Computed values

[PBE] Ba2LaNbO6 [#12], +3% uniaxial strain along [001]: lattice parameter a = 10.66 angstrom, unit-cell parameter b = 6.058 angstrom, lattice constant c = 6.389 angstrom, density = 5.998 g/cm³, mean nearest-neighbor separation = 2.210 angstrom, minimum distance from Ba to its nearest neighbors = 2.771 angstrom
[PBE] In2Al [I4/mmm]: lattice parameter a = 3.256 angstrom, lattice constant c = 13.60 angstrom, density = 5.911 g/cm³, mean nearest-neighbor separation = 3.117 angstrom
[PBEsol] L10 NiFe [P4/mmm], started as P4/mmm: lattice parameter a = 2.467 angstrom, lattice constant c = 3.534 angstrom, density = 8.844 g/cm³, mean nearest-neighbor separation = 2.467 angstrom, shortest Ni–X distance (X any atom) = 2.467 angstrom [experimental value: a = 2.533, c = 3.582 Å (tetrataenite, X-ray diffraction); NiFe (tetrataenite, P4/mmm): density 8.275 g/cm³ (calculated from cell)]
[PBEsol] B32 LiCd: lattice parameter a = 6.612 angstrom, density = 5.484 g/cm³, mean nearest-neighbor separation = 2.863 angstrom [experimental value: a = 6.687 Å (B32 (NaTl type))]
[PBE] ScNbNi2 [#6], +1.5% uniaxial strain along [001]: lattice parameter a = 3.055 angstrom, unit-cell parameter b = 4.129 angstrom, lattice constant c = 5.162 angstrom, density = 6.880 g/cm³, mean nearest-neighbor separation = 2.613 angstrom, minimum distance from Ni to its nearest neighbors = 2.605 angstrom
[rev-vdW-DF2] ordered Sn0.5Ge0.5Te [#31], at 4 GPa: lattice parameter a = 4.194 angstrom, unit-cell parameter b = 11.55 angstrom, lattice constant c = 4.438 angstrom, density = 6.895 g/cm³, mean nearest-neighbor separation = 2.865 angstrom, minimum distance from Ge to its nearest neighbors = 2.757 angstrom
[r2SCAN] ZrAg5Sn2 [#25]: lattice parameter a = 4.706 angstrom, unit-cell parameter b = 5.931 angstrom, lattice constant c = 5.630 angstrom, density = 9.172 g/cm³, mean nearest-neighbor separation = 2.929 angstrom
[PBEsol] AuAlTi2O6 [Pmm2]: lattice parameter a = 3.352 angstrom, density = 5.091 g/cm³, mean nearest-neighbor separation = 1.814 angstrom, minimum distance from Al to its nearest neighbors = 1.744 angstrom, longest center-to-vertex distance in the Al coordination polyhedron = 1.829 angstrom
[PBE] ordered Sn0.5Ge0.25Si0.25 [#25]: lattice parameter a = 4.287 angstrom, unit-cell parameter b = 4.342 angstrom, lattice constant c = 6.182 angstrom, density = 4.880 g/cm³, mean nearest-neighbor separation = 2.586 angstrom
[PBEsol] Hf3Zr3Al6C10 [P-3m1], -1% uniaxial strain along [0001]: lattice parameter a = 3.330 angstrom, lattice constant c = 27.12 angstrom, density = 6.958 g/cm³, mean nearest-neighbor separation = 2.127 angstrom, minimum distance from Al to its nearest neighbors = 1.923 angstrom, longest center-to-vertex distance in the Al coordination polyhedron = 2.050 angstrom
[PBEsol] Sr2SnTiO6 [#225], at 15 GPa: lattice parameter a = 7.766 angstrom, density = 6.210 g/cm³, mean nearest-neighbor separation = 2.074 angstrom, minimum distance from Sr to its nearest neighbors = 2.746 angstrom, longest center-to-vertex distance in the Sr coordination polyhedron = 2.746 angstrom, relative volume change = -7.176 %
[rVV10] MoReTe4 [P-6m2]: lattice parameter a = 3.662 angstrom, lattice constant c = 13.86 angstrom, density = 8.175 g/cm³, mean nearest-neighbor separation = 2.753 angstrom, minimum distance from Mo to its nearest neighbors = 2.777 angstrom, longest center-to-vertex distance in the Mo coordination polyhedron = 2.777 angstrom
[PBE] Mo3Fe2C [#213]: lattice parameter a = 6.727 angstrom
[PBE] CuPt-ordered In2PAs [R3m], +1% uniaxial strain along [0001]: lattice parameter a = 4.274 angstrom, lattice constant c = 21.23 angstrom, density = 4.977 g/cm³, mean nearest-neighbor separation = 2.610 angstrom, minimum distance from P to its nearest neighbors = 2.592 angstrom, longest center-to-vertex distance in the P coordination polyhedron = 2.607 angstrom
[r2SCAN+rVV10] CsCl-type TlI [Pm-3m]: lattice parameter a = 4.196 angstrom, density = 7.448 g/cm³, mean nearest-neighbor separation = 3.634 angstrom, shortest Tl–X distance (X any atom) = 3.634 angstrom [experimental value: a = 4.198 Å (diffraction), density 7.45 g/cm³ (cubic, calculated from unit cell)]
[r2SCAN] InPO4 [#152]: lattice parameter a = 4.937 angstrom, lattice constant c = 11.72 angstrom, density = 4.225 g/cm³, mean nearest-neighbor separation = 1.619 angstrom, minimum distance from In to its nearest neighbors = 2.031 angstrom, longest center-to-vertex distance in the In coordination polyhedron = 2.061 angstrom [experimental value: InPO4 (orthorhombic, Cmcm): density 4.91 g/cm³ (calculated from lattice parameters)]